PW91 run on T2-MgAl2C2, under 2 GPa pressure finished: reciprocal of the direction-averaged inverse hole effective mass = 0.618 m₀
r²SCAN run on L10 CuPd in P4/mmm (remark: doubtful) finished: DOS within ~0.4 eV of E_F = 0.576 states/eV per atom
HSE06 run on MgO (magnesium oxide) in Fm-3m, cubic, under +4.5% shear between [001] and [110] finished: calculated smallest valence-to-conduction band gap at the same k-point = 6.242 eV [experiment: unstrained MgO (Fm-3m): band gap 7.6 eV]
PBEsol on HSE06 bands with spin–orbit coupling run on GaBP2 in P3m1, trigonal finished: basal-plane hole mobility at room temperature = 763.9 cm2/V·s, hole drift mobility μ_p (∥ c, T = 300 K) = 393.6 cm2/V·s, average hole drift mobility in the plane of strain at room temperature = 763.9 cm2/V·s, hole mobility perpendicular to the strained plane at room temperature = 393.6 cm2/V·s
PBEsol run on FeSi-type ruthenium monosilicide in P2_13, cubic finished: calculated electronic band gap = 0.2 eV [experiment: band gap 0.31 eV (activated resistivity)]
r²SCAN run on TiTaRuAl in P4mm, tetragonal finished: lowest zone-center optical phonon frequency (negative if imaginary) = 125.5 1/cm
r²SCAN run on fcc rhodium finished: DOS within ~0.4 eV of E_F = 1.341 states/eV per atom
PET-MAD-S 1.6 (machine-learned potential) run on diamond cubic Si in Fd-3m, at 4.5 GPa finished: average volume per atom = 19 Å³/atom [experiment: Si (Fd-3m) at ambient pressure: volume 20.02 Å³/atom (diffraction)]